Calculated properties

At the hybrid DFT (HSE06) level, SrCa2V2O8 [R-3] (temperature: 300) shows a κ_L along c at 300 K (HSE06, phonon BTE) of 1.93 W/(m K).
At the hybrid DFT (HSE06) level, calcium metavanadate [C2/m] (temperature: 300) shows a κ_L along c at 300 K (HSE06, phonon BTE) of 3.10 W/(m K).
According to hybrid DFT (HSE06), wurtsalt ZnZrN2 [P3m1] (temperature: 300) has a κ_L along c at 300 K (HSE06, phonon BTE) of 8.90 W/(m K).
At the hybrid DFT (HSE06) level, ferroelectric lithium niobate [R3c] (temperature: 300) shows a κ_L along c at 300 K (HSE06, phonon BTE) of 4.95 W/(m K). In the lab, it shows a thermal conductivity of 4.4 W/(m K) (single crystal, along c, 300 K).
At the hybrid DFT (HSE06) level, Cu2GeTe2Se [Cmc2_1] (temperature: 300) shows a κ_L along c at 300 K (HSE06, phonon BTE) of 4.53 W/(m K).
According to hybrid DFT (HSE06), Mg3Se2S [P-3m1] (temperature: 300) has a κ_L along c at 300 K (HSE06, phonon BTE) of 4.21 W/(m K).
According to hybrid DFT (HSE06), ordered Cd0.5Zn0.5Te [P-4m2] (temperature: 300) has a κ_L along c at 300 K (HSE06, phonon BTE) of 5.88 W/(m K). Experiment gives Cd0.5Zn0.5Te (alloy, F-43m) a thermal conductivity of 2.473 W/(m K) (295 K, photopyroelectric diffusivity and effusivity).
According to hybrid DFT (HSE06), aluminum tetraoxycarbide [Cmc2_1] (temperature: 300) has a κ_L along c at 300 K (HSE06, phonon BTE) of 47.16 W/(m K).
According to hybrid DFT (HSE06), ordered Mg0.5Hg0.5Se [Pmn2_1] (temperature: 300) has a κ_L along c at 300 K (HSE06, phonon BTE) of 1.66 W/(m K).
According to HSE06+D3, 2H ε-gallium selenide (temperature: 300) has a κ_L along c at 300 K (HSE06, phonon BTE) of 2.63 W/(m K). Experimentally, it has a thermal conductivity of 2 W/(m K) (single crystal, along c, 300 K, read from curves of Guseinov & Rasulov 1966).
According to hybrid DFT (HSE06), Na3AlAs2 [Ibam] (temperature: 300) has a κ_L along c at 300 K (HSE06, phonon BTE) of 1.32 W/(m K).
At the hybrid DFT (HSE06) level, MgHg2Te3 [Imm2] (temperature: 300) shows a κ_L along c at 300 K (HSE06, phonon BTE) of 1.24 W/(m K).
At the hybrid DFT (HSE06) level, In2SbAs [I-42d] (temperature: 300) shows a κ_L along c at 300 K (HSE06, phonon BTE) of 13.32 W/(m K).
At the hybrid DFT (HSE06) level, ordered Ge0.25Si0.75Te [R3m] (temperature: 300) shows a κ_L along c at 300 K (HSE06, phonon BTE) of 2.97 W/(m K).
At the hybrid DFT (HSE06) level, BiScO4 [P2/c] (temperature: 300) shows a κ_L along c at 300 K (HSE06, phonon BTE) of 12.88 W/(m K).
At the hybrid DFT (HSE06) level, rutile germanium dioxide (temperature: 300) shows a κ_L along c at 300 K (HSE06, phonon BTE) of 62.84 W/(m K). Experimentally, GeO2 (P42/mnm) has a thermal conductivity of 52.9 W/(m K) (film, 1100 nm, along c, 300 K, time-domain thermoreflectance).
At the hybrid DFT (HSE06) level, Hg2CdSe3 [Imm2] (temperature: 300) shows a κ_L along c at 300 K (HSE06, phonon BTE) of 1.11 W/(m K).
At the hybrid DFT (HSE06) level, clinoenstatite-type magnesium metagermanate (temperature: 300) shows a κ_L along c at 300 K (HSE06, phonon BTE) of 14.20 W/(m K).
According to hybrid DFT (HSE06), CaAs2O6 [P-31m] (temperature: 300) has a κ_L along c at 300 K (HSE06, phonon BTE) of 7.52 W/(m K).
According to hybrid DFT (HSE06), MgHg4Te5 [I-4] (temperature: 300) has a κ_L along c at 300 K (HSE06, phonon BTE) of 0.91 W/(m K).
According to hybrid DFT (HSE06), perovskite lanthanum tungsten nitride (temperature: 300) has a κ_L along c at 300 K (HSE06, phonon BTE) of 6.65 W/(m K).
According to hybrid DFT (HSE06), larnite (dicalcium silicate) (temperature: 300) has a κ_L along c at 300 K (HSE06, phonon BTE) of 2.25 W/(m K).
According to hybrid DFT (HSE06), Ag2HgSnTe4 [I-4] (temperature: 300) has a κ_L along c at 300 K (HSE06, phonon BTE) of 1.11 W/(m K).
At the hybrid DFT (HSE06) level, In2S3 [R-3c] (temperature: 300) shows a κ_L along c at 300 K (HSE06, phonon BTE) of 3.98 W/(m K).